zinc-blende GaN (space group F-43m), +3% isotropic strain within the (110) plane / DFT-r2SCAN (remark: without LO-TO splitting) / highest zone-center phonon frequency: 530 cm-1; vs observed: unstrained GaN (F-43m): highest zone-centre phonon 552 cm⁻¹
TaAgPd (space group Ama2) / DFT (LDA) / density of states within about 0.4 eV of the Fermi level: 0.531 states/eV per atom
KMg2NaP2 (space group P4mm) / DFT-PBEsol / volume: 23.0 Å³/atom
AsBiLu2O8 (space group C2), -2.4% isotropic strain within the (001) plane / DFT-r2SCAN / lattice constant a: 7.029 Å / lattice constant b: 10.77 Å / lattice constant c: 5.025 Å / density: 8.983 g/cm³ / mean distance to the nearest neighbour: 1.914 Å / longest distance from As to its first shell of neighbours: 1.729 Å
AgAl2CoLa (space group P4/mmm) / DFT-r2SCAN / formation energy: -0.19 eV/atom
WCuNi2 (space group I-4m2), on the lattice of WPtNi2 / DFT-r2SCAN / net magnetic moment: 0.00 μB/atom
wurtzite CdSe (space group P63mc), ε_[11-20] = -0.75%, uniaxial / DFT-r2SCAN / lowest optical phonon at the zone centre (negative if imaginary): 33.57 cm⁻¹
Al4P3Sb (space group R3m) / rev-vdW-DF2 / theoretical smallest direct gap: 0.651 eV